First-principles data

At the r2SCAN+rVV10 level, LaCrO3 in Pnma shows a net magnetization of 0.0 μ_B/atom. At the r2SCAN+rVV10 level, K2Ag2SnTe4 in Fmm2 shows a G-modulus of 13 GPa and a Young's modulus of elasticity of 34 GPa. At the r2SCAN level, SmCoB in P4/nmm shows a formation energy from the elements of -0.4 eV/atom. According to r2SCAN, BaNbMo2Te3 in P21/m has an average volume per atom of 27 Å³/atom. According to r2SCAN+rVV10, the neutral V_Zn defect in ordered ZnSnSb0.5As1.5 in C2 (zinc chemical potential at its upper limit) has a formation energy E_f of 1.8 eV. At the r2SCAN level, Dy3Cd5 in Cmmm shows a ρ of 8.91 g/cc, an E_compound − E_competing phases of 39 meV atom⁻¹ and a density of states at the Fermi level of 0.40 per eV per atom. At the r2SCAN level, Sc3MgPt2 in P-3m1 shows a formation energy from the elements of -1.0 eV/atom. At the r2SCAN, without spin-orbit coupling, over all directions level, Ca3Al2O6 (tricalcium aluminate) in I4/mmm shows an electron band mass of 0.76 m_0. At the r2SCAN level, Sr4Sn4O11 in P1 (remark: no self-trapped carrier was found) shows a self-trapped hole (STH) binding energy of 0.00 eV. At the r2SCAN level, hcp silver in P63/mmc shows a ρ of 10.33 g/cc, an E_compound − E_competing phases of 5 meV atom⁻¹, an atomization energy per atom of 2.86 eV/atom and a density of states at the Fermi level of 0.28 per eV per atom. As measured, Ag (Fm-3m) has a density of 10.51 g/cm³ (hammered) and a cohesive energy of 284 kJ/mol (heat of sublimation). At the PBEsol level, Ba8Sr7NdBi8In8O48 in P1 shows a bulk elastic modulus of 126 GPa. At the a learned potential, on slabs that it relaxed and DFT didn't level, ZrTiPd in P4/nmm shows an area-weighted surface energy of the Wulff shape (MLIP-relaxed slabs, no DFT relaxation) of 2.10 J/m^2, a relative area of the predominant {hkl} family on the equilibrium crystal shape (ECS), from MLIP-optimized slabs without DFT reoptimization of 39.4 %, a flatness of the equilibrium crystal shape from slabs relaxed with a machine-learning potential rather than DFT of 1.07, a Wulff shape elongation (MLIP-relaxed slabs, no DFT relaxation) of 1 and a sphericity Ψ of the Wulff construction from slabs optimized with a machine-learned interatomic potential and not with DFT of 0.96. At the HSEsol level, BaCoSiO4 (barium cobalt orthosilicate) in P63 (remark: the magnetic order is undecided) shows a net magnetization of 0.0 μ_B/atom. At the r2SCAN level, HfNiRh2 in P4/mmm shows a largest atom-resolved magnetic moment of 0.64 μ_B, a magnetization of 0.20 T, an unsigned degree of spin polarisation at EF of 1 % and a ferromagnetic stabilization energy relative to the lowest competing magnetic order of 13 meV per magnetic atom. According to r2SCAN+rVV10, LuMgCrS4 in Imma (remark: with most of the surface rearranged) has an elongation of the equilibrium morphology of 1.09, an equilibrium morphology flatness of 1.027, a relative area of the most exposed facet family in the Wulff construction of 59 %, a Wulff-averaged surface energy of 0.78 J/m^2, a 5 nm particle formation energy of -1.515 eV/atom and a degree of sphericity of the equilibrium crystal habit of 0.86. According to r2SCAN+rVV10, half-Heusler MgPdSb in F-43m has an average volume per atom of 21 Å³/atom. According to r2SCAN, a (102) slab of ordered Hf0.5Zr0.5O2 in P-4m2 has a γ_surf of 1.3 J/m^2. According to the study of doping limits (r2SCAN, against HSE06's band edges), MgZn3S4 in P-43m has an n-type pinning energy below the CBM of 0.09 eV, a p-type doping limit above the VBM of -0.02 eV and a larger of the doping-limit offsets EC − E_lim(n) and E_lim(p) − EV of 0.09 eV. According to r2SCAN, Mg2ZrCu in P4/nmm has a G-modulus of 42 GPa and a Young's modulus of elasticity of 101 GPa. According to r2SCAN, TiMoN2 in P-6m2 has an average volume per atom of 10 Å³/atom. According to r2SCAN, a (021) slab of Ca3Ga3Si2 in Cmcm has a γ_surf of 0.8 J/m^2. According to the study of adsorption in HSE06+D4 (starting from r2SCAN's structures), the (102) surface of ZnSnAsP in I212121 (slab: large) has an E_ads of CO (HSE06+D4) of -0.46 eV. At the r2SCAN level, the neutral V_O defect in Ti2Si2O7 in C2/m shows a total magnetic moment change ΔM upon vacancy formation of 0.00 μ_B. At the r2SCAN level, the neutral V_La defect in weberite-type La3TaO7 in Cmcm (lanthanum chemical potential at its upper limit) shows a formation energy E_f of 12.3 eV. At the r2SCAN level, Zr2Ir in Fd-3m shows a G-modulus of 36 GPa and a Young's modulus of elasticity of 101 GPa. According to r2SCAN, Ho3Tl in Pm-3m has a ρ of 10.50 g/cc and a density of states at the Fermi level of 0.66 per eV per atom. At the r2SCAN+rVV10 level, Sc4SbS2 in Cmcm shows a ρ of 4.29 g/cc, an E_compound − E_competing phases of 17 meV atom⁻¹, an atomization energy per atom of 5.30 eV/atom and a density of states at the Fermi level of 0.37 per eV per atom. At the r2SCAN level, Ca4RuO6 in R-3c shows an average volume per atom of 13 Å³/atom. According to r2SCAN, SrLaN4 in C2 has a ρ of 5.23 g/cc, an E_compound − E_competing phases of 23 meV atom⁻¹, an atomization energy per atom of 4.97 eV/atom and a density of states at the Fermi level of 0.48 per eV per atom. According to r2SCAN+rVV10, BiCoC3O3 in I41/amd has an average volume per atom of 17 Å³/atom. In the lab, it shows a volume of 17.93 Å³/atom (diffraction). At the r2SCAN level, Gd2Mn2O7 in Fd-3m shows a G-modulus of 115 GPa and a Young's modulus of elasticity of 290 GPa. At the r2SCAN level, the (0001) surface of Nb3VSe6 in P6322 shows a r2SCAN molecular adsorption energy of NH3 of -1.47 eV.